First-principles data

Calculations on LiTaS3 (Pnma) (+2% biaxial strain in the (010) plane) with PET-OMAD-S (machine-learned potential) yield a volume of 18 Å³/atom.

With SCAN, we obtain for tetragonal Pd$_5$AuP (P4/mmm) a volume of 15 Å³/atom.

With r2SCAN+D3(BJ), we obtain for tetragonal V$_5$Te$_2$ (I4/mmm) a volume of 17 Å³/atom.

With r2SCAN, we obtain for ThSi2-type barium digermanide a volume of 28 Å³/atom. Experiment gives BaGe2 (I41/amd) a volume of 27.93 Å³/atom (diffraction).

With rev-vdW-DF2, we obtain for Pd4Te3SeBr8 (Cm) a volume of 26 Å³/atom.

With r2SCAN+D3(BJ)-ATM, we obtain for trigonal Ca$_2$YTe$_3$ (P$\bar{3}$m1) a volume of 31 Å³/atom.

Calculations on WIrCu (I4mm) with PET-OMat-S (machine-learned potential) yield a volume of 14 Å³/atom.

With LDA, we obtain for Ga3PAs2 (Immm) a volume of 18 Å³/atom.

With BEEF-vdW, we obtain for tetragonal Ba$_2$ScFeO$_6$ (P4/mmm) (parallel spin configuration) a volume of 13 Å³/atom.

Calculations on hexagonal ordered Ta$_{0.5}$Nb$_{0.5}$Ir$_3$ (P$\bar{6}$m2) with TM yield a volume of 15 Å³/atom.

With r2SCAN, we obtain for monoclinic Co$_3$RuNi$_4$Si$_4$ (Cm) a volume of 11 Å³/atom.

With PET-OMat-S (machine-learned potential), we obtain for monoclinic Y$_3$ScGeBiS$_2$ (Pm) a volume of 24 Å³/atom.